Calculated properties

formula  space group  case  method  calculated bandgap energy [eV]  experimental value
ZrTaSnS6  P3m1  -  HISS  0.0  -
Nb2Hf2GeSi  P4mm  on the lattice of Nb2Ti2GeSi  optB86b-vdW  0.0  -
ZnCu7  Fm-3m  -  HSE03+SOC  0.0  -
Sr2AsBr  R-3m  +3.6% biaxial strain in the (0001) plane, other dimensions held  vdW-DF-cx  1.3  -
Pb3MgSe2Te2  R3m  -1% biaxial strain in the (10-10) plane  DSH+SOC  0.4  -
Ga3AsBi2  I-4m2  -  HISS  0.0  -
InGaZnO4  R3m  -0.5% biaxial strain in the (10-10) plane  optB88-vdW  1.3  unstrained InGaZnO4 (R-3m): band gap 3.27 eV (powder, optical gap)
Rh2In2Sn  P-3m1  +3% biaxial strain in the (0001) plane, other dimensions held  HSEsol  0.0  -
ScIn3AlN5  R3m  +3% uniaxial strain along [1-100]  DFT (r2SCAN)  0.7  -
CuCdAlTe3  Cm  -  DD-r2SCANH+SOC  1.5  -
Ga3GeCN3  Pm  on the lattice of Ga3SiCN3  DFT (r2SCAN)  2.7  -
Mg3Hg2Se3Te2  Cm  -  DFT (LDA)  0.2  -
Cs2TiSe3  Cmcm  -1% biaxial strain in the (010) plane  RS-DDH  2.2  -
SrAgSCl  P4/nmm  +2.4% uniaxial strain along [001]  DFT (LDA)  1.0  -
hexagonal Gd2O2S  -  -  mTASK  4.3  optical gap 4.6 eV (roughly, at an unstated temperature)
HfTiCo2W2  Imm2  -  r2SCAN+rVV10  0.0  -
Sr3Y4O9  R3  -  DFT (PBEsol)  3.7  -
Lu6As2PSb3  C2/m  on the lattice of La6As2PSb3  hybrid DFT (HSE06)  0.0  -
ZnAg5  P4/mmm  -  hybrid DFT (HSE06)  0.0  -
zircon LuVO4  -  -1.2% uniaxial strain along [001]  r2SCAN+D3(BJ)-ATM+SOC  3.4  unstrained LuVO4 (I41/amd): band gap 3.87 eV (luminescence excitation spectra)
zinc blende BN  -  -  EV93  4.8  band gap 6.4 eV (zincblende, 300 K)
CuGaCl4  I-4  -  hybrid DFT (HSE06)  3.9  -
BaAs  P-62m  -  hybrid DFT (HSE06)  1.0  -
K2TaBiO6  Fm-3m  -  DSH  2.8  -